Calculated properties

## face-centered cubic Zr
rMS-RPBEl results
cell volume per atom: 23.2 A^3/atom
measured: Zr (Im-3m): volume = 23.72 Å³/atom (diffraction)

## FeGaO4 (No. 109), ε_biax = +0.8% in the (001) plane
PBEsol+DMFT results
largest paramagnetic-state d-shell local moment at long times: 2.856 μB
instantaneous d-shell moment (maximum over sites): 3.123 μB

## C22H12N2O2S (P-1), at 2 GPa
r²SCAN+D3(BJ) results
remark: doubtful
harmonic mean of the directional hole effective masses: 5.093 mₑ

## ZnMoO4 (No. 88)
r2SCAN results
electron effective mass: 1.05 mₑ

## Tl2WBr6 (No. 225), ε_biax = -1% in the (111) plane
PET-OMat-S (machine-learned potential) results
cell volume per atom: 33.5 A^3/atom

## PdNi2 (No. 164), +1.5% biaxial strain in (0001), no Poisson relaxation
rSCAN results
remark: doubtful: the run may have ended in a false, metastable or unconverged electronic or spin state
magnetic moment per atom: 0.00 μ_B/atom

## Ti2GaC (No. 160)
HISS+SOC results
density of states within about 0.2 eV of the Fermi energy: 0.213 states/eV per atom
average band velocity magnitude at E_F: 6.257 10⁵ m/s

## Al4PAsSb2 (No. 38), at 1 GPa
r2SCAN results
bulk modulus B_0: 71 GPa

## SrLi4Ge3 (No. 123)
PBEsol results
density of states within about 0.2 eV of the Fermi energy: 0.444 states/eV per atom
VRH shear modulus G: 18.32 GPa
polycrystalline Young's modulus (Hill): 46.07 GPa
elastic constant C11: 55.27 GPa
elastic constant C12: 23.59 GPa
elastic constant C13: 20.81 GPa

## NiFe (P42/mmc), started as P42/mmc
HSE06 results
density of states within about 0.2 eV of the Fermi energy: 0.320 states/eV per atom
spin polarization ratio near the Fermi energy: -44.70 %
maximum spin magnetic moment on a single atom: 3.289 μB
measured: Fe0.5Ni0.5 (alloy, Fm-3m): ordered moment = 2.54 μB (single crystal, for Fe, 300 K, disordered, neutron scattering)

## AlNbO4 (No. 18), ε_biax = +0.5% in the (100) plane
PBEsol results
longest Al bond length in the first coordination shell: 1.993 angstrom
strain perpendicular to the (100) plane: -0.524 %

## Hg6S2SeTe3 (No. 47)
PBEsol results
cell volume per atom: 24.3 A^3/atom

## MnAl3 (No. 136), ε_biax = +1.6% in the (001) plane
PBEsol+DMFT results
theoretical band gap: 0.00 eV
measured: unstrained MnAl3 (phase not stated): band gap = 0 eV (metallic, no gap)

## C28H26Si2 (No. 2)
rVV10 results
remark: doubtful: the cell isn't fully relaxed
harmonic mean of the directional hole effective masses: 2.734 mₑ

## Pd3Cu2In2 (No. 166), ε_biax = +1% in the (0001) plane
LDA results
theoretical band gap: 0.00 eV

## CdSiBr6 (R-3)
HSE06 results
theoretical band gap: 2.19 eV